Computed values

Task: estimate the r2SCAN result for Si substituting for Sb in SrHfSb2 (space group R-3m) (1 in 14).
Answer: energy of substitution 1.31 eV

Task: estimate the r2SCAN+D4 result for InGaSe2 (space group P63mc).
Answer: computed E_g (direct) 0.956 eV

Q: What does WC give for the (0 0 1) surface plane of FeCoSi4 (space group C2/m) (12.9 Å thick layer) (remark: doubtful)?
A: The mean density of states in a window of roughly ±0.2 eV centred on E_F is 0.571 states/eV per atom.

Q: What does PBEsol give for a neutral Li vacancy in ilmenite-type LiNbO3 (space group R-3) (40-atom cell)?
A: The M_tot per cell is 0.998 μ_B and the largest on-site spin moment is 0.062 μ_B.

Q: What does Tersoff (force field) give for CSi2 (space group P3m1)?
A: The V/N is 12.9 Å3/atom.

Q: What does HSE06+D3(BJ) give for a Si-on-P substitution (site 1 of 3) in a sheet of GeP (1-in-18 replacement)?
A: The M_tot per cell is 1 μ_B and the largest on-site spin moment is 0.236 μ_B.

Q: What does PBE give for Rh2CoCu3Ni2 (space group Fmm2)?
A: The average distance from Cu to its 12 nearest neighbors is 2.591 Å.

Task: estimate the SevenNet-0 (machine-learned potential) result for Se substituting for As in zinc-blende InAs (space group F-43m) (1 in 16).
Answer: energy of substitution -0.40 eV

Measurements on AlN (P63mc) find a band gap of 5.9 eV (hexagonal, 293 K).
Q: What does LAK give for w-AlN?
A: The computed band gap E_g is 5.15 eV.

Q: What does PBEsol give for HfTiSi2 (space group P21/m)?
A: The unit cell dimension a is 5.107 Å, the unit-cell edge length b is 3.690 Å, the c lattice constant is 6.684 Å, the mass density is 7.450 g/cc, the mean nearest-neighbour distance is 2.520 Å and the ∠(a, c) of the conventional cell is 91.03 deg.

Task: estimate the SCAN result for a Nb-on-Sn substitution (next to 6 S) in Sn3S4Se2 (space group P-3m1) (1-in-12 replacement) (remark: doubtful: it includes the strain energy of another functional's geometry).
Answer: energy of substitution -1.44 eV

Experiment gives undoped NaRhO2 (R-3m) a band gap of 1.8 eV (298 K, UV-vis diffuse reflectance).
Task: estimate the HSE06@PBE result for a neutral Rh-on-Na antisite in O3-NaRhO2 (space group R-3m) (under -3% of biaxial strain in the (0001) plane, 28-atom cell).
Answer: computed width of the largest electronic gap close to E_F 2.667 eV, computed gap between the highest occupied and lowest unoccupied levels 2.667 eV, M_tot per cell 2 μ_B and largest on-site spin moment 1.409 μ_B

Q: What does r2SCAN give for ScIn2Al3Mg3O12 (space group Cm)?
A: The average electron effective mass is 0.38 m_0.

Task: estimate the rev-vdW-DF2 result for Ba4BiP (space group Cmcm).
Answer: mean density of states in a window of roughly ±0.4 eV centred on E_F 0.552 states/eV per atom and highest Gamma-point phonon wavenumber of the calculated cell 166.6 cm^-1

Task: estimate the PBEsol result for the (11-20) surface plane of In2GaAl2As5 (space group R3m) (6.2 Å thick layer).
Answer: mean nearest-neighbour distance 2.484 Å, slab thickness between the outermost nuclei 4.845 Å and min. internuclear distance 2.430 Å

Q: What does LDA give for a neutral Sc-site vacancy in a sheet of GeBiScTe4 (28-atom supercell) (remark: doubtful: the cell, or its vacuum, may be too small for this result)?
A: The work function φ is 5.55 eV.

Task: estimate the PBE result for the (11-20) surface plane of AlBAs2 (space group R3m) (7.4 Å thick layer).
Answer: CBM depth below vacuum 4.38 eV

When MoO3 (Pnma) is measured, the volume is 12.69 Å³/atom (diffraction).
Task: estimate the r2SCAN+rVV10 result for MoO3 (space group P6/mmm).
Answer: V/N 14.8 Å3/atom

Q: What does PBEsol give for the (0 1 0) surface plane of Cd2MnS3 (space group Imm2) (18.1 Å thick layer)?
A: The CBM depth below vacuum is 4.45 eV.

Q: What does PBE give for the (1 1 0) surface plane of LiCuO (space group I4/mmm) (12.0 Å thick layer)?
A: The E_vac − E_VBM is 3.94 eV.

Q: What does PBE+D3 give for an As-on-Se substitution (site 2 of 4) in RbKSe3 (space group P1) (1-in-18 replacement)?
A: The computed width of the largest electronic gap close to E_F is 0.801 eV and the computed gap between the highest occupied and lowest unoccupied levels is 0.000 eV.

Q: What does PBEsol give for a neutral Mo-on-Zr antisite (site 2 of 3) in Zr3WMo2N6 (space group P1) (36-atom cell, from the pure elements)?
A: The formation enthalpy is 2.08 eV.

Q: What does PBE give for the (1 1 0) surface plane of Si3Ge2C3 (space group Fmm2) (11.9 Å thick layer) (remark: doubtful: it includes the strain energy of another functional's geometry)?
A: The specific surface energy is 1.53 J m-2.

Q: What does PBE give for a neutral Al vacancy (site 1 of 4) in Al4N3P (space group Pm) (under +1.5% of biaxial strain in the (001) plane (on the ordered crystal's own axes), 32-atom cell)?
A: The M_tot per cell is 0.999 μ_B and the largest on-site spin moment is 0.210 μ_B.